Calculated properties

trigonal Hf3ZrN2Te2 (space group P3m1, #156) by rSCAN (remark: doubtful: it includes the strain energy of another functional's geometry) → formation energy from the elements -1.2 eV per atom
alpha-PbO2-type tin dioxide, -1.2% uniaxial strain along [001] by LAK → calculated bandgap energy 2.5 eV [expt.: SnO2 (Pbcn): band gap 3.74 eV (film, optical transmission)]
K4Cu2PSb (space group Amm2) by DFT-PBEsol → lowest Γ-point phonon frequency excluding acoustic modes (imaginary reported as negative) 60.20 cm^-1
PbBi2S4 (space group R-3m), -2% biaxial strain in the (0001) plane by evGW@r2SCAN → calculated smallest valence-to-conduction band gap at the same k-point 1.365 eV
CrF3 (space group Pm-3m) by LDA+SOC → net spin moment 0.7 μB/atom
hexagonal MgCdCu3Sn (space group P63mc, #186) by DFT-r2SCAN → bulk modulus K 94 GPa
triclinic C6H10ClNPbS2 (space group P-1, #2) by rVV10 (remark: doubtful: it relaxed to a cell whose proportions differ from the given one's by over 8%) → average volume per atom 12 Å3/atom
orthorhombic C8O4Te2 (space group Pnnm, #58) by HSE06+D3 → average volume per atom 17 Å3/atom